DFT results

Calculations on ordered Ta0.4Nb0.6N [C2, no. 5] with PET-OMat-S (machine-learned potential) yield a G_VRH of 220.8 GPa, a Hill-averaged Young's modulus of 541.6 GPa, a Poisson's ratio (Voigt–Reuss–Hill average) of 0.226, a vL (polycrystal) of 7.646 km/s, a vt (polycrystal) of 4.547 km/s and a Debye temperature (elastic) of 673.0 K.
Calculations on In3AsP2 [Cc, no. 9] with GFN1-xTB (tight binding) yield a vt (polycrystal) of 2.081 km/s and a Debye temperature (elastic) of 232.1 K.
Calculations on NbNi3 [Pmmn] with optB88-vdW yield a density of states N(E) averaged over approximately EF ± 0.4 eV of 0.658 states/eV per atom.
With revPBE+D3(BJ), we obtain for Ga6P5N [P31m, no. 157] (remark: doubtful: it includes the strain energy of another functional's geometry) a mixing energy relative to GaN and GaP in the P63mc structure of 56.41 meV atom⁻¹.
With HSE03, we obtain for an ultrathin sheet of CdCl2-type cobalt chloride (2-layer) a calculated bandgap of 3.90 eV. Measurements on CoCl2 (R-3m) find a band gap of 3.9 eV (film, 1 layer, scanning tunnelling spectroscopy at low temperature).
Calculations on a neutral vacancy on the nitrogen sublattice in spinel tin nitride (supercell size: 28 atoms, chemical potential limit: Sn-rich) with rSCAN (remark: doubtful: it includes the strain energy of another functional's geometry) yield a formation enthalpy of 1.78 eV.
With HSE06@PBE, we obtain for a substitutional gallium impurity at the mercury site in a sheet of mercuric sulfate (substituted fraction x = 1/4) (remark: doubtful) a VBM depth below vacuum of 7.05 eV.
Calculations on S substituting for Br in SiPBr [Ima2] (1 in 10) with DFT (LDA) yield a calculated largest spacing between adjacent energy levels near the Fermi level of 0.650 eV and a calculated energy separation between the highest filled and lowest empty states of 0.071 eV.
Calculations on a neutral vacancy on the selenium sublattice (next to 3 Bi and 3 In) in a sheet of BiInSe3 (35-site supercell) with DFT-PBE (remark: doubtful) yield an electron affinity of 4.39 eV.
With DFT (r2SCAN), we obtain for a neutral vacancy on the fluorine sublattice in CaCrF4 [I4/mcm, no. 140] (24-site supercell) a total magnetization of the cell of 17 Bohr magnetons and a maximum spin magnetic moment on a single atom of 4.172 Bohr magnetons.
Calculations on the (11-20) surface of BaTlSiH [P3m1] (9.0 Å film) with HSE06@PBE yield a VBM depth below vacuum of 4.00 eV.
Calculations on a (11-20) slab of rhombohedral germanium telluride (16.9 Å thick layer) with DFT (LDA) yield a VBM depth below vacuum of 5.03 eV.
Calculations on NaAgGa2Br8 [Amm2, no. 38] with MACE-MPA-0+D3(BJ) (machine-learned potential) yield a formation energy per atom of -1.12 eV atom⁻¹.
With SevenNet-0 (machine-learned potential), we obtain for a (0001) slab of A-type scandium oxide (5.6 Å thick layer) a surface formation energy of 0.40 J/m2.
With DFT (r2SCAN), we obtain for V substituting for Ta in a sheet of TaSe2 (1 in 12) a lattice constant a of 3.522 angstrom, a thickness between the outermost atoms of 3.254 angstrom, a ⟨dNN⟩ (dopant site, 6-fold coordination) of 2.583 angstrom and a relative change in area per atom of 0.452 %.
Calculations on an ultrathin sheet of HfTaS2Te2 [P2/m, no. 10] (1 monolayer) with r2SCAN+rVV10 yield a density of states N(E) averaged over approximately EF ± 0.2 eV of 0.510 states/eV per atom.